Simulation summary

Within r²SCAN, CuRh4Ti5 in P4/mmm, #123 is found to have a volume of 14.6 Å³/atom.
PdCu4Sb in F-43m, #216 (P = 4 GPa) was studied in r²SCAN+rVV10, where its volume equals 13.3 Å³/atom.
Zr2CuAs4 in P-4m2, #115 (+1.5% (001) biaxial strain) was studied in WC, where its DOS within ~0.2 eV of E_F equals 0.254 states/eV per atom.
Cs2K2H3Br in Pmmm, #47 was studied in PET-MAD-S 1.6 (machine-learned potential), where its E_form equals -0.65 eV per atom.
Experiment gives unstrained SrCuO2 (Cmcm) a highest zone-centre phonon of 580 cm⁻¹ (single crystal, polarized far-infrared reflectivity fit). Within HSE06, infinite-layer SrCuO2 in P4/mmm (+2.25% shear strain between [110] and [001]) (remark: without LO-TO splitting) is found to have a highest Γ-point phonon frequency of 511 1/cm.
In experiments on Ga2S3 (Cc), the band gap is 3.2 eV. Within HSE06, monoclinic Ga2S3 is found to have a computed band gap of 2.95 eV.
Experiment gives Au0.5Pt0.5 (alloy) a band gap of 0 eV (metallic, no gap). PtAu in P63/mmc, #194 was studied in HSE06, where its computed band gap equals 0.00 eV.
In5GaP4As2 in P1, #1 was studied in OFR2 (remark: doubtful: it includes the strain energy of another functional's geometry), where its E_form equals -0.32 eV per atom.
Y2RuP in Amm2, #38 was studied in PET-OMAD-S (machine-learned potential), where its isotropic shear modulus μ (Hill approximation) equals 37.79 GPa, its VRH Young's modulus equals 100.1 GPa, its isotropic Poisson ratio (VRH) equals 0.325, its speed of sound (longitudinal, polycrystalline) equals 4.785 km s⁻¹, its transverse elastic wave velocity in the polycrystal equals 2.436 km s⁻¹ and its Θ_D (elastic) equals 298.4 K.
Within MACE-MPA-0 (machine-learned potential), NbVW in P4/nmm, #129 is found to have a volume of 16.0 Å³/atom.
Within PBEsol, Al3BP3Sb in P3m1, #156 (P = 6 GPa) is found to have a volume of 18.6 Å³/atom.
CuNb2S6 in P-1, #2 was studied in MACE-MPA-0 (machine-learned potential), where its volume equals 22.1 Å³/atom.
Within r²SCAN+D3(BJ), NbTe2H in R3m is found to have an E_form of -0.55 eV per atom.
HfNbCAl in P63mc, #186 was studied in MACE-MPA-0 (machine-learned potential), where its lowest ω_opt(Γ) (< 0 if imaginary) equals 58.52 1/cm.
YNiRh in P-6m2 was studied in r²SCAN (remark: doubtful: the average over energy may be far from the value at the Fermi level itself, and can even change the other way), where its DOS within ~0.2 eV of E_F equals 0.669 states/eV per atom.
Within PBEsol, Mg2ScPd3 in P4/mmm, #123 (+3% uniaxial deformation along [110]) is found to have a volume of 16.4 Å³/atom.
Within r²SCAN, Y3Ru2Au in P4/mmm, #123 is found to have a 300 K lattice-scattering resistivity in the basal plane of 14.72 micro-ohm cm, a c-axis ρ_e-ph at room temperature of 6.514 micro-ohm cm, an electron-phonon coupling constant λ of 0.201 and an electron mean free path λ (300 K) of 14.84 nm.
NaAlSiSe4 in I-4, #82 was studied in AM05, where its E_form equals -0.76 eV per atom.
fluorite-type PtSn2 in Fm-3m was studied in vdW-DF (remark: doubtful), where its DOS within ~0.4 eV of E_F equals 0.440 states/eV per atom.
Within SevenNet-0 (machine-learned potential), In5AlP6 in R3, #146 is found to have an isotropic shear modulus μ (Hill approximation) of 28.16 GPa, a VRH Young's modulus of 72.72 GPa, a second-order elastic constant C11 of 97.72 GPa, a second-order elastic constant C12 of 41.09 GPa, a second-order elastic constant C13 of 36.96 GPa and a second-order elastic constant C33 of 97.09 GPa.
Within PBEsol+SOC, CsOsF6 in R-3m, #166 ([1-100]–[11-20] shear strain: +1.2%) is found to have a net spin moment of 0.35 μB/atom.
Within HSE06, CoSi2 in I4/mcm, #140 (P = 1.5 GPa) is found to have a lowest ω_opt(Γ) (< 0 if imaginary) of 201.0 1/cm.
Hf3ZrCN3 in I4mm, #107 was studied in r²SCAN, where its resistivity ρ at 300 K equals 14.1 micro-ohm cm.
ordered In0.6Al0.4P0.8Sb0.2 in Imm2, #44 was studied in PET-OMAD-S (machine-learned potential), where its Θ_D (elastic) equals 298.7 K.